At the r2SCAN level, defect chalcopyrite Ga2ZnTe4 shows a net magnetic moment μ of 0.00 μ_B/atom.

At the r²SCAN+rVV10 level, MgBa3Se2S3(11-22) surface in P63/mcm shows a surface energy of 0.52 J m-2.

According to r2SCAN, rock-salt ThN in Fm-3m has a density of 11.83 g/cm^3, an energy relative to competing phases of -94 meV per atom, a crystal binding energy relative to isolated atoms of 7.09 eV per atom and a Fermi-level density of states of 0.51 per eV per atom. Experimentally, it has a density of 11.9 g/cm³ and a cohesive energy of 1426 kJ/mol (heats of formation).

At the r2SCAN level, ScSb2O4Cl in P4/mmm shows a hydrogenic donor ionization energy ED of 4.42 meV, a donor Bohr radius of 49.7 Å and a static relative permittivity εr screening a point charge of 33.0.

At the HSE06 defect energies in mass action level, WSe2 doped to 10^20.5 cm⁻³ with niobium, grown at 1100 °C in 10^0 bar of hydrogen with the anion chemical potential a fraction 0.5 of the way from the anion-poor to the anion-rich limit, and subsequently annealed at 800 °C shows a log10 of the free hole concentration p in cm⁻³ of 20.50, a log₁₀(solubility/cm⁻³) of 21.05 and a chemical-potential supersaturation of -0.355 eV.

At the r2SCAN level, Zn3Ba2O4Cl2 in I4/mmm shows a density of 4.72 g/cm^3 and a crystal binding energy relative to isolated atoms of 4.14 eV per atom.

According to VASP (PBEsol), boron-doped Si–10% Ge alloy grown at 650 °C with a dopant concentration of 10^19.55 cm⁻³ has a log10 of the free hole concentration p in cm⁻³ of 19.55, an acceptor ionization energy EA of 0.0244 eV, a log₁₀(solubility/cm⁻³) of 18.91 and a chemical-potential supersaturation of 0.141 eV.

At the r2SCAN level, WBa3O6(210) surface in Fm-3m shows a surface energy of 0.44 J m-2.

At the r²SCAN+rVV10 level, Bi2Pd(110) surface in Fm-3m shows a work function φ of 4.23 eV.

At the DFT code (r²SCAN) level, GaAs, doped with 10^18.8 cm⁻³ Be, grown at 800 °C with anion share 0.45 (remark: an upper limit) shows a base-10 logarithm of the compensating charge per cubic centimeter of 12.

At the r²SCAN+rVV10 level, TbScBr2Cl4 in P42nm (remark: 4f levels left out) shows a calculated direct band gap of 3.64 eV.

According to our DFT code (PBEsol), HfO2: polar orthorhombic HfO2 with 5 H added, in charge state +1, structure 966b22 has a total energy change from the initial state of -0.08 eV.

At the r2SCAN level, InPd2La(0001) surface in P63/mmc shows a surface energy of 1.09 J m-2.

At the r²SCAN+rVV10 level, Cs2TeI4 in P4/mmm shows a density of 4.19 g/cm^3, an energy relative to competing phases of 53 meV per atom and a crystal binding energy relative to isolated atoms of 2.49 eV per atom.

According to r2SCAN, HgPt2Sc2 in P4mm has a net magnetic moment μ of 0.00 μ_B/atom.

According to r2SCAN, interstitial He in Zr3YN5 in Cm has an interstitial helium binding energy of -0.62 eV, a volume change on inserting one He atom of 1.7 Å³ and a net cell magnetic moment change ΔM for one added He atom of 0.00 μ_B.

At the r2SCAN level, AuCaSi in P-6m2 (treated as non-magnetic) shows a density of 6.72 g/cm^3, a crystal binding energy relative to isolated atoms of 4.11 eV per atom and a Fermi-level density of states of 0.388 per eV per atom.

According to r2SCAN, Heusler CuNi2Sb has an E_form of -0.06 eV per atom.

According to r2SCAN, barylite-1O (Be2BaSi2O7) has a volume per atom of 11.2 Å³ per atom. When it is measured, the volume is 11.16 Å³/atom (293 K, diffraction).

According to r2SCAN, NaGdCu2P2 in P-3m1 has an E_form of -0.83 eV per atom.

According to r2SCAN, rock salt ZnO in Fm-3m has a hydrogenic donor ionization energy ED of 5.94 meV, a donor Bohr radius of 50.1 Å and a static relative permittivity εr screening a point charge of 24.4.

According to r²SCAN+rVV10, YSbI in C2/m has a volume per atom of 36.5 Å³ per atom.

According to r2SCAN, Pa2NiIn4Te2 in I-4m2 has a density of 8.99 g/cm^3, an energy relative to competing phases of 138 meV per atom, a crystal binding energy relative to isolated atoms of 3.90 eV per atom and a Fermi-level density of states of 0.76 per eV per atom.

According to r2SCAN, LiNaB2C2 in P-3m1 has a volume per atom of 8.5 Å³ per atom.